Compound & Symmetry & System & Functional & Remark & low-frequency dielectric constant & measured \\
\hline
BaSiO3 (barium metasilicate) & R-3m, rhombohedral & under uniaxial strain of -1.5% in the [1-100] direction & r²SCAN & - & 22.0 & unstrained BaSiO3 (P212121): static permittivity 11.1 (polycrystal, 92.4% dense, Hakki-Coleman resonator) \\
PbAgAsO4 & P-1, triclinic & - & r²SCAN & - & 15.3 & - \\
RbMgBiCl6 (rubidium magnesium bismuth chloride) & P312, trigonal & - & r²SCAN & - & 7.3 & - \\
SrAsPN4 & Cc, monoclinic & at the lattice parameters of CaAsPN4 & r²SCAN & - & 9.7 & - \\
defect chalcopyrite Al2CdTe4 & I-4, tetragonal & - & PBEsol & - & 10.8 & - \\
Zn2CaPBr3 & Pm, monoclinic & - & PBEsol & - & 10.5 & - \\
PbCd4Te2Se3 & Cm & - & PBEsol & - & 12.6 & - \\
HgPbSnO2Cl2 & Cm, monoclinic & - & PBEsol & - & 28.2 & - \\
CaV2O6 (calcium metavanadate) & C2/m, monoclinic & - & PBEsol & - & 11.3 & static permittivity 10.2 (powder, microwave dielectric measurement) \\
geikielite (magnesium metatitanate) & R-3, rhombohedral & under uniaxial strain of -3.6% in the [1-100] direction & PBEsol & - & 18.5 & unstrained MgTiO3 (R-3): static permittivity 16 \\
AlGaS2Se & Cm, monoclinic & - & r²SCAN & - & 8.4 & - \\
RbCs3N6I2 & P4, tetragonal & - & PBEsol & - & 6.9 & - \\
HfK2TeO6 & Fm-3m, cubic & under uniaxial strain of +2.4% in the [001] direction & PBEsol & doubtful: two programs disagree under PBEsol & 20.6 & - \\
YScIn2N4 (yttrium scandium indium nitride) & C2/m, monoclinic & - & PBEsol & - & 48.5 & - \\
CsCaCO3F & P-6m2 & - & PBEsol & - & 10.1 & - \\
thortveitite-type scandium pyrosilicate & - & +1.5% (100) biaxial strain & r²SCAN & - & 10.0 & - \\
InGa2Al2As5 & Cm & - & r²SCAN & doubtful & 12.4 & - \\
Ga3YN4 (gallium yttrium nitride) & R3m, rhombohedral & - & PBEsol & - & 12.9 & - \\
Li2BaSrAs2 (lithium barium strontium arsenide) & P-3m1, trigonal & - & PBEsol & doubtful & 28.5 & - \\
NbAu3Se2Te2 & Cmm2, orthorhombic & - & PBEsol & doubtful & 10.9 & - \\
Mg2Cd2ZnS5 (magnesium cadmium zinc sulfide) & Cm, monoclinic & - & PBEsol & - & 8.3 & - \\
KAg3HfSe4 & P-43m & - & PBEsol & - & 6.5 & - \\
BaAu2O4 & I41/a & +1.2% uniaxial strain along [001] & r2SCAN+D3(BJ)-ATM & - & 10.1 & - \\
Be2HgZnTe4 (beryllium mercury zinc telluride) & Pmm2, orthorhombic & - & N12 & doubtful & 13.0 & - \\